tetragonal MoFeBa2O6 (No. 123) (67% unlike-species pairs, P4/mmm ordering) was studied in PBEsol, where its average volume per atom equals 13.0 Å^3/atom. Experimentally, MoFeBa2O6 (Fm-3m) has a volume of 13.13 Å³/atom (diffraction).

hexagonal Ga2SbF (No. 187) was studied in LDA, where its average volume per atom equals 22.8 Å^3/atom.

Within r²SCAN, tetragonal Al4CuRu (No. 129) (+2% (001) biaxial strain) is found to have an average volume per atom of 16.6 Å^3/atom.

Within SevenNet-l3i5 (machine-learned potential), hexagonal CuNi (No. 187) is found to have an average volume per atom of 11.2 Å^3/atom.

Within r²SCAN, orthorhombic NbTaP2 (No. 44) (-1% (010) biaxial strain) is found to have an average volume per atom of 15.7 Å^3/atom.

rhombohedral Co2CrTiSb2 (No. 160) ([11-20] axis strained uniaxially by +1%) was studied in PBEsol, where its average volume per atom equals 16.2 Å^3/atom.

tetragonal Ba5Ge3H (No. 140) was studied in PBE+D3(BJ), where its average volume per atom equals 33.7 Å^3/atom.

Within PET-MAD-S 1.6 (machine-learned potential), hexagonal InHg2As (No. 194) (at 2 gigapascals) (remark: doubtful: it relaxed to a cell whose proportions differ from the given one's by over 8%) is found to have an average volume per atom of 25.5 Å^3/atom.

rhombohedral NiCoSi4 (No. 166) (-2.4% (0001) biaxial strain) was studied in GFN1-xTB (tight binding) (remark: doubtful: it relaxed to a cell whose proportions differ from the given one's by over 8%), where its average volume per atom equals 15.1 Å^3/atom.

Within PBEsol, rhombohedral Y2InScO6 (No. 146) is found to have an average volume per atom of 13.1 Å^3/atom.

Within PBE, tetragonal Cd3STe2 (No. 139) is found to have an average volume per atom of 26.4 Å^3/atom.

Within PET-MAD-S 1.6 (machine-learned potential), 3R-InAgO2 (+0.5% (0001) biaxial strain) is found to have an average volume per atom of 14.8 Å^3/atom. Experimentally, unstrained InAgO2 (R-3m) has a volume of 14.63 Å³/atom (diffraction).

Within PBE, monoclinic Na2H2SbCl (No. 6) (at 1 gigapascals) is found to have an average volume per atom of 20.5 Å^3/atom.

orthorhombic BaBr2 (Pnma) was studied in PBEsol, where its average volume per atom equals 32.8 Å^3/atom. In the lab, it shows a volume of 33.90 Å³/atom (diffraction).

Within SevenNet-0+D3(BJ) (machine-learned potential), In2AlN3 (P3m1) (-1% biaxial strain in the (10-10) plane) is found to have an average volume per atom of 13.7 Å^3/atom.

Within PBEsol, hexagonal PtB (No. 194) is found to have an average volume per atom of 11.0 Å^3/atom. Experiment gives PtB (P63/mmc) a volume of 9.91 Å³/atom (diffraction).

hexagonal MoNbN2 (No. 187) (at 20 gigapascals) was studied in MACE-MPA-0 (machine-learned potential), where its average volume per atom equals 10.0 Å^3/atom.

Within PBEsol, tetragonal TaRuSr2O6 (No. 123) ([110] axis strained uniaxially by +0.75%) is found to have an average volume per atom of 12.5 Å^3/atom.

Within r²SCAN, In2PAs (P-4m2) is found to have an average volume per atom of 27.1 Å^3/atom.

tetragonal MnYAs2 (No. 129) was studied in PBE, where its average volume per atom equals 18.6 Å^3/atom.

monoclinic Sn2Al2O7 (No. 12) was studied in MACE-MPA-0 (machine-learned potential), where its average volume per atom equals 13.1 Å^3/atom.

Within LDA, tetragonal Mn (No. 139) (at 6 gigapascals) is found to have an average volume per atom of 9.9 Å^3/atom. Experiment gives Mn (I-43m) at ambient pressure a volume of 12.20 Å³/atom (diffraction).

Within PBE, cubic YF3 (No. 221) is found to have an average volume per atom of 20.9 Å^3/atom. In the lab, YF3 (Pnma) shows a volume of 11.96 Å³/atom (diffraction).

Within PBEsol, monoclinic InLuSi2O7 (No. 5) is found to have an average volume per atom of 12.3 Å^3/atom.